First-principles data

formula  symmetry  case  experiment  functional  remark  result
CoPt4Ni3Si4  Pm  -  -  r²SCAN  -  volume per atom 12.7 Å³ per atom
TiCo4Pt  F-43m  -0.5% biaxial strain in the (111) plane  -  OFR2  doubtful  net magnetization 0.93 μB per atom
Sc2VAsO8  Amm2  -  -  SevenNet-0 (machine-learned potential)  -  bulk modulus 78 GPa
triclinic C$_{48}$H$_{20}$Cl$_{4}$  P-1  -  -  PET-MAD-S 1.6+D3(BJ) (machine-learned potential)  -  lowest zone-center optical phonon frequency (negative if imaginary) 37.79 cm-1
rhombohedral TiSHCl  R3m  biaxially strained by +0.8% in the (0001) plane  -  DFT-LDA  -  volume per atom 13.9 Å³ per atom
tetragonal CuAuSn  I4/mmm  +3.6% [100] uniaxial strain  -  GGA-PBEsol  -  volume per atom 18.0 Å³ per atom
tetragonal Pd$_{9}$AgBi$_{2}$  P4/mmm  at 6 GPa  -  HSE  -  DOS within ~0.4 eV of E$_{F}$ 0.371 states/eV per atom
tetragonal Cd$_{2}$AuGaSe$_{4}$  I-42m  at the lattice parameters of Mg$_{2}$AuGaSe$_{4}$  -  HSE  -  computed minimum direct energy gap 0.927 eV
NbSiC2  R3m  -  -  SCAN  doubtful: it includes the strain energy of another functional's geometry  ΔH$_{f}$ 0.37 eV/atom
MgO  Pm-3m  at 4 GPa  MgO (Fm-3m) at ambient pressure: volume 9.34 Å³/atom (diffraction)  r²SCAN  -  volume per atom 8.8 Å³ per atom
monoclinic C$_{5}$H$_{5}$I$_{3}$GaN  P2$_{1}$/c  at the lattice parameters of C$_{5}$H$_{5}$Br$_{3}$GaN  -  PET-MAD-S 1.6+D3(BJ) (machine-learned potential)  -  bulk modulus 21 GPa
triclinic Zr$_{2}$VCo$_{2}$Cu  P1  -  -  PET-OMat-S (machine-learned potential)  -  bulk modulus 147 GPa
cubic HfMnCoSn  F-43m  -  -  r²SCAN  -  volume per atom 14.9 Å³ per atom
monoclinic C$_{24}$H$_{16}$S$_{2}$  P2$_{1}$/c  at 2 GPa  -  HSE06+D3  -  computed band-gap energy 2.32 eV
monoclinic ordered Ba$_{0.5}$Sr$_{0.5}$SnSe$_{2}$  P2/m  -  -  GGA-PBEsol  without LO-TO splitting  highest Γ-point phonon frequency 146 cm-1
trigonal MoCr$_{3}$Al$_{2}$C$_{2}$  P3m1  -  -  OFR2  -  DOS within ~0.2 eV of E$_{F}$ 0.734 states/eV per atom
ZnScPdNi  F-43m  -  -  RPA@r2SCAN  doubtful: it includes the strain energy of another functional's geometry  ΔH$_{f}$ -0.58 eV/atom
Mg2SnO4  C2/m  -  -  DFT-LDA  -  harmonic mean of the directional hole effective masses 2.540 m0
monoclinic Ir$_{3}$Ag$_{4}$Cu  P2/m  -  -  SevenNet-0 (machine-learned potential)  -  bulk modulus 159 GPa
Tl2CuCl2Br2  I4/mmm  +1% biaxial strain in the (110) plane  -  r²SCAN  -  volume per atom 27.8 Å³ per atom
Sc2AsSb  R-3m  +0.75% biaxial strain in the (10-10) plane  -  GGA-PBEsol  -  DOS within ~0.2 eV of E$_{F}$ 0.203 states/eV per atom; Fermi-surface average of v$_{F}$ 6.565 10⁵ m/s; strain energy per atom 1.018 meV/atom; ⟨σ$_{∥}$⟩ (tension positive) 0.998 GPa
cubic Hf$_{3}$Pt  Pm-3n  -  -  TM  -  DOS within ~0.2 eV of E$_{F}$ 1.103 states/eV per atom
Nb2O5  Pmma  +1% biaxial strain in the (001) plane  Nb2O5 (α): electron mass 4 m_e (oxygen-deficient, n-type, Seebeck effect)  GGA-PBEsol  -  conduction-band effective mass 0.53 m0
orthorhombic CoNi$_{3}$Ge$_{2}$Si$_{2}$  Amm2  -  -  SevenNet-0 (machine-learned potential)  -  volume per atom 12.4 Å³ per atom